Calculated properties

Compound & Space group & Case & Functional & Remark & Theoretical band gap E_g [eV] & observed \\
\hline
Sn3Ge3Se5Te & P4mm & -1.6% biaxial strain in the (001) plane & r2SCAN & - & 0.20 & - \\
Ba2In2O5 & Ima2 & +1% biaxial strain in the (001) plane & HSE06 & - & 2.12 & Ba2In2O5 (Ima2): optical gap 2.94 eV (at an unstated temperature, by diffuse reflectance spectroscopy, on a polycrystal) \\
Hf2S3Te & C2/m & +2% uniaxial strain along [010], other dimensions held & HSE06+D3(BJ) & - & 0.70 & - \\
InGa3P3Sb & P3m1 & on the lattice of InGa3As3Sb & LDA & - & 0.00 & - \\
WO2 & R3m & - & HSE06+D3(BJ) & - & 1.63 & - \\
Fe2ZnAl & I4/mmm & spins alternating (110) planes & HSE06 & - & 0.00 & - \\
AgTeS2 & Pmn21 & at 3 GPa & HSE06 & - & 0.00 & - \\
Ca4Sb2S & I-42d & +0.5% biaxial strain in the (001) plane & HSE12s & - & 1.74 & - \\
V2N & P42/mnm & - & WC & - & 0.00 & - \\
Hg3ZnSTe3 & R3m & - & LDA & doubtful: the gap is so narrow that the bands may be crossed or inverted & 0.03 & - \\
Ca3P2 & P6_3/mmc & - & HSE06 & - & 2.32 & - \\
Ag3PTe4 & P-43m & - & HSE06 & - & 0.00 & - \\
Mo2VSe2Te4 & P3m1 & - & rev-vdW-DF2 & - & 0.00 & - \\
C18H10Cl2N2O4 & P2_1/c & at 1.5 GPa & HSE06+D3(BJ) & - & 0.00 & - \\
Ti5C2N3 & Immm & -3% biaxial strain in the (001) plane & HSE06 & - & 0.00 & - \\
VZr2Pt2S10 & P-3m1 & - & SCAN+rVV10 & - & 0.00 & - \\
high-pressure clinoenstatite (MgSiO3) & C2/c & - & PBEsol+D3(BJ) & - & 4.71 & MgSiO3 (enstatite, Pbca): band gap 8.8 eV (300 K, normal-incidence specular reflectance) \\
BaSrTiS4 & I4mm & on the lattice of BaSrZrS4 & HSE06 & - & 0.75 & - \\
Sn5C & Fmmm & - & PBEsol & - & 0.00 & - \\
HfSe2 & Pnma & - & r2SCAN & - & 0.64 & HfSe2 (1T octahedral layered, P-3m1): band gap 1.13 eV \\
PbIn2Te4 & I422 & - & HSE06 & - & 1.18 & - \\
C6H12Se2 & P-1 & at 1 GPa & M08-HX & - & 5.08 & - \\
KBaP & F-43m & -1.2% biaxial strain in the (110) plane & QSGW & - & 2.31 & - \\
Ta2Co7 & C2/m & - & PBEsol+DMFT & - & 0.00 & - \\
chalcopyrite AgInS2 & I-42d & -1.5% uniaxial strain along [110] & MN12-SX & - & 1.24 & unstrained AgInS2 (chalcopyrite, I-42d): band gap 1.9 eV (direct, at unspecified low temperature, electroreflectance) \\
Ag10AlCd & C2/m & -0.75% biaxial strain in the (010) plane & PBEsol & - & 0.00 & - \\
NiTa2Cl12 & P-1 & -3.6% uniaxial strain along [100] & evGW0@r2SCAN & - & 4.57 & - \\
CBrN & R3m & - & HISS+SOC & - & 7.36 & - \\
PdAl2 & Fm-3m & at 16 GPa & r2SCAN & - & 0.00 & - \\
LiGaGeSe4 & I-4 & - & r2SCANh & - & 2.78 & - \\
SrAlO3 & Pm-3m & on the lattice of SrFeO3 & SCAN & - & 0.00 & - \\
IrTi7 & I4/mmm & - & vdW-DF & - & 0.00 & - \\